r2SCAN+SOC run on FePt2Ni in P4/mmm, No. 123, +0.75% (001) biaxial strain finished: net magnetization = 1.27 μ_B/atom
DFT-PBEsol run on PrRhNiGeSb in P4/nmm, No. 129 finished: average volume per atom = 18.1 Å3/atom
DFT-r2SCAN run on L12 Pt3Sn, -1% strain applied along the [111] axis finished: a = 4.022 Å, D_calc = 17.97 g/cm³, avg. NN distance rNN = 2.831 Å, shortest Pt–neighbor distance in the first coordination shell = 2.831 Å, distance from Pt to its farthest first-shell neighbor = 2.857 Å, ⟨ε⊥⟩ = 0.364 %; vs measured: unstrained Pt3Sn (ordered Cu3Au type, Pm-3m): a = 3.993 Å
rMS-RPBEl run on Ni2CuTi5 in Imm2, No. 44 finished: average DOS within approximately ±0.2 eV of the Fermi level = 1.401 states/eV per atom
DFT-r2SCAN run on WMoP2As2 in Cm, No. 8, +0.75% (010) biaxial strain finished: average volume per atom = 16.0 Å3/atom
EAM (force field) run on WCo3 in P-6m2, No. 187 finished: average volume per atom = 12.9 Å3/atom; vs measured: WCo3 (P63/mmc): volume 11.69 Å³/atom (diffraction)
vdW-DF-cx run on BaCdZn2 in R3m finished: average DOS within approximately ±0.2 eV of the Fermi level = 0.713 states/eV per atom, ⟨vF⟩ = 4.308 10⁵ m/s
r2SCAN+SOC run on LiLu2NbO6 in P21/c, No. 14, -1.6% (010) biaxial strain finished: computed band-gap energy = 3.91 eV